First-principles data

1. monoclinic Ge2 Ni3 Pt3 Si1 (Pm): PET-OMat-S (machine-learned potential) B_0 174 GPa
2. tetragonal Nb1 O6 Pb2 Ti1 (P4/mmm): PET-OMat-S (machine-learned potential) B_0 173 GPa
3. AuCu3-type LuGa₃: GGA-PBE B_0 67 GPa
4. Li6CdCl8 (Fm-3m): r²SCAN B_0 31 GPa
5. CdZn3O4 (P-43m): DFT-LDA B_0 151 GPa
6. rhombohedral ordered Hf₀.₈Zr₀.₂N (R3̄m): PET-MAD-S 1.6 (machine-learned potential) B_0 224 GPa
7. tetragonal Cd4 O4 P1 Y1 (P4/mmm): r²SCAN B_0 100 GPa
8. rhombohedral Al3 As7 Ga4 (R3m), R3m ordering, 14% unlike pairs: GFN1-xTB (tight binding) B_0 60 GPa
9. CaCd2As2 (P-3m1), on the lattice of CaCd2P2: GGA-PBEsol B_0 80 GPa
10. cubic F6 Ge1 K1 Na1 (F4̄3m): PET-MAD-S 1.6+D3(BJ) (machine-learned potential) B_0 42 GPa
11. orthorhombic Al1 Nb1 O4 (Cmmm): GGA-PBE B_0 205 GPa
12. cubic N1 Nb1 (Fm3̄m): GGA-PBE B_0 310 GPa [experiment: bulk modulus = 319 GPa (on a polycrystal)]